Simulation summary

The (10-10) surface of Fe3Al2Si [P63/mmc] (12.4 Å film) was studied in PBEsol, where its total magnetic moment per atom equals 0.75 μ_B/atom.
tetragonal CeCuOS [P4/nmm, tetragonal] was studied in PBEsol, where its total magnetic moment per atom equals 0.24 μ_B/atom.
Within r2SCAN, a (110)-oriented slab of MnFe₃PtPd (about 8 Å thick (on the ordered crystal's own axes), with Cr for the outermost Mn) is found to have a total magnetic moment per atom of 2.27 μ_B/atom.
the (001) rock-salt uranium arsenide surface (8.5 Å film) was studied in PBEsol, where its total magnetic moment per atom equals 1.18 μ_B/atom.
the (0001) trigonal Co₂Pt₃Ni surface [P3̄m1, trigonal] (19.3 Å film) was studied in r2SCAN+rVV10, where its total magnetic moment per atom equals 0.96 μ_B/atom.
orthorhombic Pu₂Pt [Pnma, orthorhombic] was studied in PBEsol, where its total magnetic moment per atom equals 3.86 μ_B/atom.
Within r2SCAN+rVV10, orthorhombic ScTi₅Co₆ [Immm, orthorhombic] is found to have a total magnetic moment per atom of 0.39 μ_B/atom.
Within HSE06, the (100) tetragonal CaMnRuGe₂ surface [I4̄m2, tetragonal] (4.0 Å film) is found to have a total magnetic moment per atom of 0.79 μ_B/atom.
Within HSE06, hexagonal Co₃Ni [P6₃/mmc, hexagonal] (remark: doubtful: the cells may be in different spin or electronic states, so their differences needn't come from the stated change) is found to have a total magnetic moment per atom of 1.54 μ_B/atom.
Within BEEF-vdW, GdFeSi [P4/nmm] is found to have a total magnetic moment per atom of 2.48 μ_B/atom. In the lab, it shows a saturation moment per atom of 2.37 μB (PbFCl type).
Within vdW-DF2, the (110) tetragonal NbVMn₂ surface [P4/mmm, tetragonal] (4.1 Å film) (remark: doubtful) is found to have a total magnetic moment per atom of 0.27 μ_B/atom.
the (100) tetragonal NiAg₂Cu₄ surface [I4mm, tetragonal] (4.1 Å film) was studied in r2SCAN+rVV10, where its total magnetic moment per atom equals 0.10 μ_B/atom.
the (112̄0) trigonal CoPt₂Ni₃ surface [P3m1, trigonal] (7.9 Å film) was studied in r2SCAN, where its total magnetic moment per atom equals 0.88 μ_B/atom.
monoclinic CaNi₂F₆ [C2/m, monoclinic] was studied in HSE06, where its total magnetic moment per atom equals 0.44 μ_B/atom.
Within HSE06, M'-gadolinium tantalate is found to have a total magnetic moment per atom of 1.17 μ_B/atom. Experiment gives GdTaO4 (C2/c) a saturation moment per atom of 1.147 μB (powder, saturating magnetisation at 2 K and 9 T).
A (101)-oriented slab of manganese(II) nitride (about 11 Å thick, with Co for the outermost Mn) was studied in PBEsol (remark: doubtful), where its total magnetic moment per atom equals 0.73 μ_B/atom.
monoclinic Y₂NiF₈ [C2/m, monoclinic] was studied in LDA, where its total magnetic moment per atom equals 0.18 μ_B/atom.
The (100) surface of GdPt2Ge2 [P4/nmm] (6.4 Å film) was studied in PBEsol, where its total magnetic moment per atom equals 1.42 μ_B/atom.
Within r2SCAN, the (010) monoclinic Mn₂Ta₂O₇ surface [C2/m, monoclinic] (8.9 Å film) (remark: not the ground state) is found to have a total magnetic moment per atom of 0.91 μ_B/atom.
Within r2SCAN, tetragonal MnNiCu₂ [I4/mmm, tetragonal] is found to have a total magnetic moment per atom of 1.08 μ_B/atom.
Within rMS-RPBEl, trigonal samarium oxysulfide [P3̄m1, trigonal] is found to have a total magnetic moment per atom of 2.00 μ_B/atom.
the (001) tetragonal gadolinium niobate surface [I4₁/a, tetragonal] (5.5 Å film) was studied in PBEsol+SOC, where its total magnetic moment per atom equals 1.16 μ_B/atom.
Within HISS, tetragonal CrPO₅ [P4/n, tetragonal] is found to have a total magnetic moment per atom of 0.14 μ_B/atom.
Within mTASK, the (001) monoclinic Na₂Li₂IrO₄ surface [C2/m, monoclinic] (18.0 Å film) is found to have a total magnetic moment per atom of 0.11 μ_B/atom.